DFT results

Compound  Symmetry  System  lab value  Method  Remark  Result
ordered CdS0.5Te0.5  R3m  -  -  GGA-PBEsol  -  cell volume per atom 29.3 Å^3/atom
Zr2Sn3Se10  C2/m  +2% biaxial strain in the (100) plane  -  PBE+D3(BJ)  -  longest Se–neighbour distance in the first coordination sphere 2.786 Å; lattice strain Δd/d_0 of the (100) planes -1.993 %
WMoO4  Cm  at 1 GPa  -  PET-OMAD-S+D3(BJ) (machine-learned potential)  -  cell volume per atom 11.0 Å^3/atom
hexagonal Na3Bi  P63/mmc  -  Na3Bi (monolayer (single triple layer), (001) oriented, P63/mmc): band gap = 0.44 eV (monolayer, film, 5 K, scanning tunnelling spectroscopy)  r²SCAN  -  calculated E_g 0.28 eV
Hf4TiN5  C2/m  +3% shear strain between [010] and [001]  -  GGA-PBEsol  -  density of states within about 0.2 eV of the Fermi energy 0.350 states/eV per atom; E_strained − E_unstrained 6.627 meV atom⁻¹; shear stress τ 6.418 GPa
β-Si3N4  -  -  Si3N4 (amorphous): electron mass = 0.5 m_e (film, approximate value)  LDA  -  m_e* 0.49 mₑ
CuAu-ordered GaP0.5As0.5  P-4m2  -  -  GGA-PBEsol  doubtful  mean electronic dielectric constant ε_∞ 12.04
Sc2YN3  P-3m1  -  -  GGA-PBE  without LO-TO splitting  highest-frequency Γ mode without LO–TO splitting 603 cm-1
PbZrO3  Amm2  -  volume = 14.36 Å³/atom (diffraction)  LDA  -  cell volume per atom 14.1 Å^3/atom
AuBiTe2  P3m1  -  -  WC  -  density of states within about 0.2 eV of the Fermi energy 0.291 states/eV per atom; Fermi velocity averaged over the Fermi surface 4.783 10⁵ m/s
In5GaP6  P-4m2  -  -  PET-OMat-S+D3(BJ) (machine-learned potential)  -  E_f -0.21 eV atom⁻¹
In4C3N  Pm-3m  -  -  PET-OMat-S (machine-learned potential)  -  cell volume per atom 13.7 Å^3/atom
Al6PAs3Sb2  P3m1  -  -  GGA-PBE  -  calculated E_g 0.36 eV
NbZn  P4/mmm  -  -  GGA-PBEsol  without LO-TO splitting  highest-frequency Γ mode without LO–TO splitting 255 cm-1
alpha-GeTe  -  biaxially strained by -0.8% in the (0001) plane  -  GGA-PBE  -  calculated smallest direct gap 0.749 eV
Cd3SeTe2  I-4m2  -  -  PBEsol+D3  -  cell volume per atom 30.8 Å^3/atom
Cr2MoN3  P-62m  P-62m configuration, 50% heteroatomic pairs  -  r²SCAN  -  density of states within about 0.4 eV of the Fermi energy 0.657 states/eV per atom
orthorhombic Cd2SnO4  -  -  -  GGA-PBEsol  doubtful  hole effective mass (harmonic mean over directions) 2.507 mₑ
HfTaCSi  R3m  under an applied pressure of 10 GPa  -  r²SCAN  -  density of states within about 0.2 eV of the Fermi energy 0.590 states/eV per atom; Fermi velocity averaged over the Fermi surface 4.409 10⁵ m/s
W3AgS3  P63/m  -  -  PET-MAD-S 1.6 (machine-learned potential)  -  elastic constant C11 75.91 GPa; elastic constant C12 36.76 GPa; elastic constant C13 30.73 GPa; elastic constant C33 298.3 GPa; elastic constant C44 -13.25 GPa
Hg3Se2Te  P-3m1  -  -  SCAN  doubtful  density of states within about 0.2 eV of the Fermi energy 0.465 states/eV per atom
AgCuIn4  I422  +2% [001] uniaxial strain  -  r²SCAN  -  average strain perpendicular to the loading direction -0.765 %
Be  P63/mmc  at 8 GPa  -  GGA-PBEsol  -  relative volume variation -5.701 %
ZrTaNbSi6  P2  -  -  r2SCAN+rVV10  -  density of states within about 0.2 eV of the Fermi energy 0.209 states/eV per atom